Simulation summary

Sc4InN5 (space group R-3m)
functional: DFT-PBEsol
electron effective mass m*: 0.36 m_0

Ga4NPAs2 (space group I-4), (001) biaxial strain, ε = +1%
functional: DFT-PBEsol
electron effective mass m*: 0.05 m_0

GeSi9 (space group I-4m2), +1.6% axial strain along [100] at fixed cross-section
functional: DFT-PBEsol
hole conductivity effective mass (directional harmonic mean): 0.208 m_0
strain-induced change in total energy: 2.827 meV atom⁻¹
uniaxial tensile stress (negative in compression): 2.789 GPa

body-centered cubic Mo
functional: PW91
elastic constant C44: 95.79 GPa
Poisson's ratio from the Hill-averaged bulk and shear moduli: 0.309
longitudinal acoustic velocity (polycrystalline average): 6.399 km/s
transverse elastic wave velocity in the polycrystal: 3.366 km/s
Debye temperature Θ_D from the average sound velocity: 446.1 K
lab value: C44 109.2 GPa (single crystal, 273 K), Poisson's ratio 0.321 (bcc, 293 K), longitudinal speed of sound 6213 m/s, transverse speed of sound 3350 m/s (bcc), Debye temperature 450 K (calorimetric, low-temperature limit)

hafnium titanium aluminum nitride HfTi3AlN3 (space group P-3m1), +1% [0001] uniaxial strain
functional: DFT (LDA)
volume: 11 A^3/atom

HfNbSeSTe2, nanosheet, uniaxial strain of +4.8% in the sheet plane, transverse to the shortest primitive vector
functional: DFT-PBEsol
WF: 4.8 eV

nickel zinc oxide Ni4ZnO5 (space group Immm), (001) biaxial strain, ε = -1.5%
functional: DFT-PBE
remark: doubtful
magnetization M: 0.7 μ_B/atom

SnSSe (space group P63mc)
functional: DFT (LDA)
calculated bandgap: 0.5 eV
lab value: SnSSe (alloy, P-3m1): band gap 1.59 eV (nanostructure, diffuse reflectance)